First-principles data

## beta-beryllium diiodide
r2SCANh results
theoretical band gap: 5.2 eV

## lithium ferrophosphate (Pnma), geometry optimized at the r²SCAN+U level
hybrid DFT (HSE06) results
theoretical band gap: 4.2 eV

## wurtzite-stannite copper cadmium germanium sulfide (Pmn21), with r2SCAN cell and atomic positions
LC-ωPBE results
theoretical band gap: 6.5 eV
experimental value: band gap = 2.05 eV (orthorhombic wurtzite-like, quoted from earlier experiment)

## thallium tetrathiophosphate (Pnma), cell and ions relaxed in r2SCAN+rVV10
mBJ results
theoretical band gap: 2.5 eV
experimental value: band gap = 2.2 eV (from P K emission and absorption edges, error 0.3 eV, X-ray emission and absorption)